Simulation summary

| crystal | symmetry | case | functional | remark | result | measured |
|---|---|---|---|---|---|---|
| demicheleite-(Cl) (BiSCl) | Pnma | on the r2SCAN+rVV10 structure | PBEsol-1/2 | - | calculated band gap 2.99 eV | band gap = 1.89 eV (SbSI type) |
| β-AlK3F6 | - | - | HSE06+D3 | - | calculated minimum direct band gap 9.03 eV | - |
| cyanospinel K2HgC4N4 | - | - | DFT-r2SCAN | - | energy of cohesion 4.72 eV/atom | - |
| hausmannite (Mn3O4) | - | - | HSEsol | the highest polar mode's | long-wavelength transverse optical (TO) phonon frequency 624 cm-1 | - |
| α-MoZnO4 | - | - | B3LYP | - | calculated band gap 5.55 eV | optical gap = 3.96 eV (roughly, as the cut-off of a 2 mm thickness, at an unstated temperature, by optical transmission, on a single crystal) |
| cubic Tl2O3 | - | on the r2SCAN structure | DFT-HSE06 | - | calculated minimum direct band gap 0.22 eV | band gap = 1.4 eV (degenerate n-type) |
| rock-salt BaS | Fm-3m | - | DFT (LDA) | - | static εr 14.5 | static permittivity = 11.3 |
| α-KNO3 | - | on the r2SCAN+D4 structure | DFT-r2SCAN | of the electrons alone, at long wavelengths | optical refractive index 1.45; optical anisotropy Δn 0.164 | refractive index = 1.335 (at 589 nm, lower of two listed indices), size of the birefringence = 0.172 (niter, single crystal, at 589 nm) |
| Ba3V2O8 | R-3m | - | DFT (LDA) | the highest polar mode's | long-wavelength transverse optical (TO) phonon frequency 877 cm-1 | - |
| ThOS | P4/nmm | - | DFT-PBE | - | length of lattice vector a 3.978 Å; length of lattice vector c 6.787 Å | a = 3.95, c = 6.74 Å |
| AgAsSe2 | R-3m | - | HSEsol | - | calculated band gap 0.29 eV | AgAsSe2 (rocksalt (B1), Fm-3m): band gap = 0.9 eV |
| Cr5Ge3 | I4/mcm | - | rev-vdW-DF2 | - | average volume per atom 12.6 Å^3/atom | - |